DFT results

DFT (PBEsol) gives VSi2C3 in #36 (Cmc21 order with 33% unlike pairs) a DOS near EF (about ±0.4 eV) of 0.277 states/eV per atom and a relative energy vs. the Cmc21 ordering with 44% heteroatomic pairs of -56.36 meV/atom. DFT (PBEsol) gives Al8PAs3Sb4 in #5 (+0.75% uniaxial strain along [010]) a cell volume per atom of 25.6 Å³/atom. DFT (PBEsol) gives AlGa2NAs2 in #44 a cell volume per atom of 18.0 Å³/atom. v2-sregTM predicts that ZrTaSe4 in #164 has a DOS near EF (about ±0.2 eV) of 0.433 states/eV per atom. PET-MAD-S 1.6 (machine-learned potential) gives In7Pb5 in #25 a cell volume per atom of 28.4 Å³/atom. SevenNet-0 (machine-learned potential) predicts that LaMgBi2 in I4/mmm has a GH of 16.24 GPa, an E_Hill of 42.96 GPa, a second-order elastic constant C11 of 73.44 GPa, a second-order elastic constant C12 of 39.98 GPa, a second-order elastic constant C13 of 26.57 GPa and a second-order elastic constant C33 of 46.84 GPa. r2SCAN meta-GGA gives TaTiSi in #129 (on the lattice of ZrTiSi) a mean distance to the closest neighbouring atom of 2.704 Å and a mean distance d_avg of the 8 nearest atoms from the Ta site of 2.733 Å. DD-PBE0 predicts that GeO2 in #14 has a calculated electronic band gap of 6.57 eV. When GeO2 (rutile, P42/mnm) is measured, the band gap is 4.68 eV. r2SCAN meta-GGA predicts that MgGeO3 in #146 (R3 order with 62% unlike pairs) has a calculated electronic band gap of 2.09 eV. Experimentally, MgGeO3 (Pbca) has an optical gap of 5.68 eV (polycrystal, 295 K, diffuse reflectance). MACE-MPA-0 (machine-learned potential) gives Ga2GeTe in #31 a bulk elastic modulus of 40 GPa. GFN1-xTB (tight binding) gives Pb4SnSe2Te3 in R-3m (+0.75% biaxial strain in the (0001) plane) a cell volume per atom of 27.6 Å³/atom. DFT (PBEsol) gives Pt5PbGe in P4/mmm a cell volume per atom of 16.6 Å³/atom. DFT (PBEsol) predicts that CoCu5 in C2/m has a density ρ of 9.322 g/cm³, a mean distance to the closest neighbouring atom of 2.498 Å, a lattice parameter along the a axis of 4.327 Å, a b of 7.554 Å, a cell length c of 4.325 Å and a β angle of the conventional unit cell of 108.3 deg. r2SCAN+D3(BJ) predicts that C8H6N2O2S4 in #2 has an E_form of -0.20 eV atom⁻¹. DFT (PBEsol) predicts that Y2FePt3Si4 in P-4m2 has a bulk elastic modulus of 171 GPa. r2SCAN+D3(BJ) gives Si2S3Se in #2 (P-1 order with 0% unlike pairs) an E_form of -0.74 eV atom⁻¹.